First-principles data

Hf3ZrSSe7 in Cm was studied in r2SCAN+rVV10, where its formation energy equals -1.60 eV per atom. Within GGA-PBEsol, RbCdCO3F in P-6m2 (remark: doubtful) is found to have a hole eff. mass (directional harmonic avg.) of 5.568 m₀. Zn3Ag7 in C2/m (biaxially strained by -2% in the (001) plane) was studied in r²SCAN, where its lattice parameter along the a axis equals 9.360 Å, its lattice parameter b equals 2.826 Å, its c equals 12.42 Å, its density equals 9.801 g/cm3, its avg. NN distance rNN equals 2.755 Å and its minimum first-shell coordination distance d_min of Ag equals 2.720 Å. SrGeP2O8 in C2/m was studied in DD-r2SCANH, where its calculated direct band gap equals 8.804 eV. TiFe2Zn in P4/mmm was studied in SevenNet-0 (machine-learned potential) (remark: doubtful: it relaxed to a cell whose proportions differ from the given one's by over 8%), where its volume per atom equals 12.4 Å^3/atom. PtSnTi2S8 in P2/m (biaxially strained by -1% in the (001) plane) was studied in r2SCAN+D3(BJ), where its lattice parameter along the a axis equals 6.000 Å, its lattice parameter b equals 3.472 Å, its c equals 11.50 Å, its density equals 4.617 g/cm3, its avg. NN distance rNN equals 2.428 Å and its minimum first-shell coordination distance d_min of Sn equals 2.504 Å. Within MACE-MPA-0 (machine-learned potential), Bi2Mg4O in I4/mmm is found to have a stiffness matrix element C44 of 22.02 GPa, a ν (Hill average) of 0.234, a polycrystalline longitudinal sound velocity of 3.546 km/s, a vt (polycrystal) of 2.091 km/s and a Debye temperature ΘD from the average sound velocity of 252.9 K. D019 MoCo3 in P63/mmc (-2% uniaxial strain along [1-100]) was studied in GGA-PBEsol, where its lattice parameter along the a axis equals 4.973 Å, its c equals 4.046 Å, its density equals 10.31 g/cm3, its avg. NN distance rNN equals 2.435 Å, its minimum first-shell coordination distance d_min of Mo equals 2.487 Å and its maximum first-shell Mo–neighbour separation r_max equals 2.538 Å. In the lab, unstrained MoCo3 (P63/mmc) shows a = 5.125, c = 4.113 Å (quoted from experiment). Within r²SCAN, PdRu3Sc4 in Cmmm is found to have a volume per atom of 16.7 Å^3/atom. TaMo2 in Fd-3m was studied in r2SCAN+rVV10 (remark: doubtful: it includes the strain energy of another functional's geometry), where its formation energy equals 0.05 eV per atom. Within HSE, URhIn in P-62m is found to have a calculated electronic band gap of 0.00 eV. Sn4In4SbP3 in P-43m was studied in PET-OMAD-S (machine-learned potential), where its formation energy equals 0.33 eV per atom. Within r²SCAN, Ru5TaSi4 in P4/mmm is found to have a lattice parameter along the a axis of 2.912 Å, a c of 15.31 Å, a density of 10.21 g/cm3 and an avg. NN distance rNN of 2.515 Å. Within MACE-MPA-0 (machine-learned potential), Al2MnGeO6 in R3 is found to have a volume per atom of 9.8 Å^3/atom. Al2CuRhFe2Ti2 in P-4m2 was studied in GGA-PBEsol, where its density equals 6.999 g/cm3, its avg. NN distance rNN equals 2.536 Å, its lattice parameter along the a axis equals 4.149 Å, its c equals 5.897 Å and its avg. NN distance at the Cu site (8 neighbors) equals 2.535 Å. Within r²SCAN, CoCrF6 in R-3 is found to have a net magnetization of 0.12 μB/atom. C2H6Hg in P21/c was studied in r2SCAN+D3(BJ) (remark: doubtful), where its hole eff. mass (directional harmonic avg.) equals 2.131 m₀. Within GGA-PBEsol, Rh3Hf2 in Immm (same cell size and shape as V2Rh3) is found to have an avg. NN distance rNN of 2.602 Å and an avg. NN distance at the Hf site (12 neighbors) of 2.670 Å. Within GGA-PBEsol, Na4UO5 in I4/m (+0.75% uniaxial strain along [001]) (remark: without LO-TO splitting) is found to have an ω_max(Γ) of 670 cm⁻¹. Within HSE, PtTe2O8 in C2/m is found to have a calculated direct band gap of 3.110 eV. HMnOI in Pmc21 ((010) in-plane biaxial strain of -3%, no out-of-plane cell relaxation) was studied in GGA-PBEsol, where its net magnetization equals 0.00 μB/atom. Within GGA-PBEsol, MnGaLi2Se4 in P2/m is found to have a volume per atom of 18.5 Å^3/atom. Rh3Pt4 in Immm (at 8 GPa) was studied in SevenNet-l3i5 (machine-learned potential), where its volume per atom equals 14.7 Å^3/atom. SnNbAs in P4/nmm was studied in vdW-DF-C09, where its average DOS within approximately ±0.2 eV of the Fermi level equals 0.383 states/eV per atom. Ag4SiGeS6 in P1 (under uniaxial strain of +1% in the [100] direction) was studied in r²SCAN, where its calculated direct band gap equals 1.217 eV. Within SCAN0, TlSbTe2 in R-3m is found to have a calculated direct band gap of 0.930 eV. Within HSE06+BSE, wakefieldite (VYO4) (biaxially strained by +2% in the (100) plane) is found to have an Eb^exc of the direct-exciton ground state of 1.134 eV, a lowest bright exciton energy of 3.873 eV and a BSE refractive index at 589 nm of 2.102. In the lab, unstrained VYO4 (zircon type, I41/amd) shows a refractive index of 1.98 (at 589 nm, synthetic). Within HSE, SnMnSe4 in P2/m (↑↑↓↓) is found to have a net magnetization of 0.00 μB/atom. Au6TiHf3 in Amm2 was studied in LDA, where its net magnetization equals 0.00 μB/atom. Within GW (G0W0@HSE06), Al3B3N3SbP2 in P31m (biaxially strained by -0.75% in the (0001) plane) is found to have a calculated electronic band gap of 1.78 eV. C4H9NO2Se in P-1 (at 6 GPa) was studied in r2SCAN+D3(BJ), where its calculated direct band gap equals 3.843 eV. Within r²SCAN, LaRuPbSi in P21/m (+2% uniaxial strain along [010]) is found to have a maximum first-shell Si–neighbour separation r_max of 2.759 Å and a mean ε_trans of -0.557 %.